When AlFeRu2 (P4/mmm, No. 123) is calculated with r2SCAN, the lattice constant a is 4.183 Å and the lattice constant c is 2.980 Å. We ran PBEsol on Co4RhTi5 (P4/mmm, No. 123) and found that its lattice constant a is 2.926 Å, its lattice constant c is 15.25 Å, its density is 7.352 g/cm³, its mean distance to the nearest neighbour is 2.557 Å and its shortest distance between two atoms is 2.541 Å. We ran r2SCAN+D3(BJ) on Ni_Cu in CuAu-ordered copper aluminum selenide (P-4m2, No. 115) (on 1 of 8 sublattice sites) and found that its lattice constant a is 3.845 Å, its lattice constant c is 5.672 Å, its mean distance from the doped site to its 8 nearest neighbours is 2.554 Å and its change in volume per atom is -0.591 %. When B_C (next to 5 Hf and 1 Mo) in C4Hf3Mo (P-1, No. 2) (on 1 of 16 sublattice sites) is calculated with r2SCAN, the lattice constant a is 3.230 Å, the lattice constant b is 5.590 Å, the lattice constant c is 5.599 Å, the mean distance from the doped site to its 6 nearest neighbours is 2.312 Å and the change in volume per atom is 0.622 %. When Pb_Bi in BiGeLiTe3 (P3m1, No. 156) (on 1 of 4 sublattice sites) is calculated with r2SCAN, the lattice constant a is 4.309 Å, the lattice constant c is 10.72 Å, the mean distance from the doped site to its 6 nearest neighbours is 3.196 Å and the change in volume per atom is -1.137 %. When Rh_Co (next to 6 Co, 3 Ni and 3 Pd) in Co2Ni3Pd2 (R3m, No. 160) (dopant: Rh, 25%) is calculated with r2SCAN, the lattice constant a is 2.602 Å, the lattice constant c is 44.10 Å, the mean distance from the doped site to its 12 nearest neighbours is 2.638 Å and the change in volume per atom is 1.935 %. When Na_Ca (site 1 of 2) in Al3Ca2Si4 (P21, No. 4) (on 1 of 8 sublattice sites) is calculated with PBEsol, the lattice constant a is 5.644 Å, the lattice constant b is 7.896 Å, the lattice constant c is 7.906 Å, the mean distance from the doped site to its 18 nearest neighbours is 3.294 Å and the change in volume per atom is 0.068 %. When Ga2InTe4 (I-4, No. 82) is calculated with PBEsol, the lattice constant a is 6.101 Å and the lattice constant c is 11.93 Å. When Pt_Co (site 3 of 5) in Co5NiPd4 (P3m1, No. 156) (dopant: Pt, 20%) is calculated with r2SCAN, the lattice constant a is 2.670 Å, the lattice constant c is 21.30 Å, the mean distance from the doped site to its 12 nearest neighbours is 2.718 Å and the change in volume per atom is 3.969 %. We ran r2SCAN on In substituting for As in CdAs2 (I4122) (1 in 16) and found that its lattice constant a is 8.112 Å, its lattice constant c is 4.714 Å, its mean distance from the doped site to its 4 nearest neighbours is 2.825 Å and its change in volume per atom is 1.639 %. We ran r2SCAN on In2Pt2Sr (P21/m, No. 11) and found that its lattice constant a is 4.877 Å, its lattice constant b is 4.606 Å, its lattice constant c is 10.46 Å, its density is 10.02 g/cm³, its mean distance to the nearest neighbour is 2.765 Å and its β of the conventional cell is 93.97 °. In the lab, KNaLaNbO5 (P4/nmm) shows a = 5.803, c = 8.271 Å (295 K, powder XRD). We ran HSE06 on KNaLaNbO5 (P4/nmm) and found that its lattice constant a is 5.791 Å, its lattice constant c is 8.306 Å, its density is 4.458 g/cm³, its mean distance to the nearest neighbour is 2.129 Å and its shortest distance between two atoms is 1.825 Å. When Cd_Fe in CuFeI4 (C2, No. 5) (on 1 of 6 sublattice sites) is calculated with r2SCAN, the lattice constant a is 8.803 Å, the lattice constant b is 11.56 Å, the lattice constant c is 6.239 Å, the mean distance from the doped site to its 4 nearest neighbours is 2.799 Å and the change in volume per atom is 0.623 %. When Al3Si2Y2 (C2/m) is measured, a = 10.22, b = 4.035, c = 6.617 Å (X-ray diffraction, on the paper's own axes). When Al3Si2Y2 (C2/m, No. 12) is calculated with r2SCAN, the lattice constant a is 10.17 Å, the lattice constant b is 4.040 Å, the lattice constant c is 6.610 Å, the density is 3.925 g/cm³, the mean distance to the nearest neighbour is 2.636 Å and the β of the conventional cell is 101.2 °. When Si_As in As2Li4Sr (R-3m, No. 166) (on 1 of 14 sublattice sites) is calculated with r2SCAN, the lattice constant a is 4.402 Å, the lattice constant c is 24.13 Å, the mean distance from the doped site to its 7 nearest neighbours is 2.682 Å and the change in volume per atom is 0.385 %. We ran PBEsol on a (001) film of CoNi2 (film thickness ~10 Å) and found that its lattice constant a is 3.475 Å, its lattice constant b is 3.475 Å, its mean distance to the nearest neighbour is 2.403 Å and its height between the outermost atoms is 8.584 Å.